First-principles data

r2SCAN gives Na<sub>3</sub>ScB<sub>2</sub>O<sub>6</sub> (space group P-1, no. 2) an atomic volume of 11.0 Å³/atom. Experimentally, Na3ScB2O6 (P21/c) has a volume of 11.13 Å³/atom (153 K, diffraction).
PBE predicts that Ti5SnS4 (space group P-6m2) (no spin) has an atomic volume of 15.9 Å³/atom.
PBE gives CeFeAu6 (space group Fm-3m) an atomic volume of 19.3 Å³/atom.
r2SCANh gives Mg<sub>2</sub>SiS<sub>4</sub> (space group I-42m, no. 121) an atomic volume of 23.4 Å³/atom.
r2SCAN gives Be<sub>13</sub>Na (space group Fm-3c, no. 226) an atomic volume of 9.5 Å³/atom.
r2SCAN+U gives V<sub>4</sub>K<sub>2</sub>O<sub>9</sub> (space group P-1, no. 2) an atomic volume of 16.2 Å³/atom.
r2SCAN gives Tl4SnTe3 (space group I4/mcm) an atomic volume of 32.8 Å³/atom. In experiments on it, the volume is 31.84 Å³/atom (diffraction).
r2SCAN gives SnNiRbO<sub>4</sub> (space group C2/m, no. 12) an atomic volume of 15.2 Å³/atom.
r2SCAN gives Ga<sub>4</sub>TaHf<sub>4</sub>Y (space group P4/m, no. 83) an atomic volume of 19.5 Å³/atom.
r2SCAN gives WIr (space group P4/mmm) an atomic volume of 14.9 Å³/atom. Experimentally, WIr (Pmma) has a volume of 14.78 Å³/atom (diffraction).
r2SCAN predicts that HfBe2C2 (space group P-3m1) has an atomic volume of 9.2 Å³/atom.
r2SCAN+U predicts that K3CoF6 (space group P21/c) has an atomic volume of 16.2 Å³/atom.
r2SCAN+U gives Mn<sub>2</sub>OBr<sub>2</sub> (space group I-4m2, no. 119) an atomic volume of 23.3 Å³/atom.
r2SCAN gives Ru<sub>4</sub>LaB<sub>4</sub> (space group P4<sub>2</sub>/n, no. 86) an atomic volume of 12.7 Å³/atom. In experiments on it, the volume is 12.68 Å³/atom (diffraction).
HSE06 predicts that RbZnP (space group P63/mmc) has an atomic volume of 26.6 Å³/atom.
HSE06 gives ScBiK<sub>2</sub>Te<sub>4</sub> (space group P2/c, no. 13) an atomic volume of 34.9 Å³/atom.
r2SCAN gives AuBa<sub>2</sub> (space group Fm-3m, no. 225) an atomic volume of 41.6 Å³/atom.
HSEsol gives HfFr<sub>2</sub>Cl<sub>6</sub> (space group I4/mmm, no. 139) an atomic volume of 46.1 Å³/atom.
r2SCAN gives TaAg<sub>2</sub>NaTe<sub>4</sub> (space group P-42m, no. 111) an atomic volume of 39.2 Å³/atom.
r2SCAN predicts that FeCuF<sub>6</sub> (space group R-3, no. 148) has an atomic volume of 11.4 Å³/atom.
r2SCAN gives RbAlTiO4 (space group Imm2) an atomic volume of 17.5 Å³/atom.
r2SCAN predicts that Mn<sub>4</sub>Ba<sub>2</sub>GeP<sub>3</sub> (space group P4/mmm, no. 123) has an atomic volume of 21.6 Å³/atom.
r2SCAN gives NiHfB<sub>2</sub> (space group Pnma, no. 62) an atomic volume of 10.2 Å³/atom.
r2SCAN+U gives V<sub>2</sub>LiO<sub>5</sub> (space group P4/nmm, no. 129) an atomic volume of 13.3 Å³/atom. Measurements on V2LiO5 (Cmcm) find a volume of 12.53 Å³/atom (diffraction).
r2SCAN predicts that Bi<sub>2</sub>Au<sub>3</sub>Cs<sub>3</sub> (space group R-3m, no. 166) has an atomic volume of 38.7 Å³/atom.
r2SCAN predicts that AuAg<sub>2</sub>CsTe<sub>2</sub> (space group C2/m, no. 12) has an atomic volume of 34.3 Å³/atom.
r2SCAN+U predicts that CoO(OH) (cobalt oxyhydroxide) (space group Cmc2<sub>1</sub>, no. 36) (non-spin-polarized) has an atomic volume of 7.9 Å³/atom. Experimentally, CoO(OH) (P63/mmc) has a volume of 7.77 Å³/atom (diffraction).
r2SCAN predicts that Ga<sub>2</sub>Fe<sub>6</sub>TiGe<sub>4</sub> (space group P6/mmm, no. 191) has an atomic volume of 13.7 Å³/atom.
r2SCAN+rVV10 gives NbCo2Zn (space group Fm-3m) an atomic volume of 12.9 Å³/atom.
r2SCAN+rVV10 predicts that Zr<sub>2</sub>SBr<sub>2</sub> (space group R-3m, no. 166) has an atomic volume of 23.1 Å³/atom.
r2SCAN gives Ca2DyPt7P3 (space group I-4m2) an atomic volume of 17.5 Å³/atom.
r2SCAN gives CuZrF6 (space group I4/mmm) an atomic volume of 16.3 Å³/atom.